Calculated properties

NaLiGa2S4 (I-4) was studied in PBEsol, where its volume equals 21.7 Å³ per atom.
Within Stillinger-Weber (force field), Cd2Hg3ZnTe6 (Cm) is found to have a volume of 32.8 Å³ per atom.
Within RPBE, Cd4SO3 (Pm-3m, cubic) is found to have a volume of 16.1 Å³ per atom.
GaInSTe (C2, monoclinic) was studied in revTPSS, where its volume equals 26.5 Å³ per atom.
Within PBEsol, Te2MoO9 (P-3m1, trigonal) is found to have a volume of 13.5 Å³ per atom.
When W (Im-3m) is measured, the volume is 15.85 Å³/atom (298 K, diffraction). Within rSCAN, wolfram (W) is found to have a volume of 15.9 Å³ per atom.
When SiO2 (Fd-3m) is measured, the volume is 15.04 Å³/atom (diffraction). SiO2 (Fd-3m) was studied in rigid-ion Morse (force field), where its volume equals 17.0 Å³ per atom.
Sn2Ge5C (Pm, monoclinic) was studied in AM05, where its volume equals 23.4 Å³ per atom.
Experiment gives ZrO2 (Pca21) a volume of 11.28 Å³/atom (diffraction). Within PBE, ferroelectric orthorhombic zirconium(IV) oxide is found to have a volume of 11.5 Å³ per atom.
Within PBE, Ag4NaBr5 (C2/m, monoclinic) is found to have a volume of 25.3 Å³ per atom.
In experiments on RhY (Pm-3m), the volume is 19.77 Å³/atom (diffraction). Within PET-MAD-S 1.6 (machine-learned potential), CsCl-type RhY is found to have a volume of 19.9 Å³ per atom.
Within GFN1-xTB (tight binding), Si4Ge3C (P3m1) is found to have a volume of 20.0 Å³ per atom.